DFT results

| compound | space group | functional | average volume per atom [Å^3/atom] | experiment |
|---|---|---|---|---|
| Hf2FeNiAs2 | I-42d | r²SCAN | 16.1 | - |
| Pb4Sn2TaSbO13 | P21 | r²SCAN | 14.3 | - |
| matsubaraite (Sr4Ti5Si4O22) | C2/m | r²SCAN | 12.2 | volume 12.09 Å³/atom (diffraction) |
| BaAg8 | Imm2 | GGA-PBEsol | 21.8 | - |
| B4As3P | P-43m | r²SCAN | 13.2 | - |
| BeGa2O4 | Pnma | r²SCAN | 9.0 | - |
| ordered Hg0.25Cd0.75Se | P-4m2 | r2SCAN+rVV10 | 28.6 | - |
| CuZn2ScO4 | P-3m1 | r²SCAN | 12.2 | - |
| Y2HfO5 | C2/c | r²SCAN | 13.6 | - |
| Tc8BC | P-6m2 | GGA-PBEsol | 12.4 | - |
| CdRe2O8 | P-3m1 | optB86b-vdW | 15.8 | - |
| K3IrB | P4/nmm | r²SCAN | 41.4 | - |
| Sc6OsCu5 | Immm | r²SCAN | 16.9 | - |
| MgZn2O3 | P3m1 | r²SCAN | 11.8 | - |
| Y2Ti3O9 | Pnma | r²SCAN | 11.7 | - |
| ordered CdSb0.25P0.75 | Pc | r²SCAN | 23.4 | - |
| NbNi2Zn | Fm-3m | r²SCAN | 12.9 | - |
| InTiS2 | P63/mmc | r²SCAN | 20.8 | - |
| Nb5BeSi2 | I4/mcm | r²SCAN | 15.8 | - |
| BaMgO2 | P3_121 | r²SCAN | 17.0 | - |
| Mg4ThS6 | Cmcm | r²SCAN | 19.4 | - |
| Cu2HgSiS4 | I-42m | HSE | 19.5 | - |
| Ni12Al6Sb | R-3 | r²SCAN | 11.7 | - |
| SmMg3Bi | P4/nmm | GGA-PBEsol | 25.1 | - |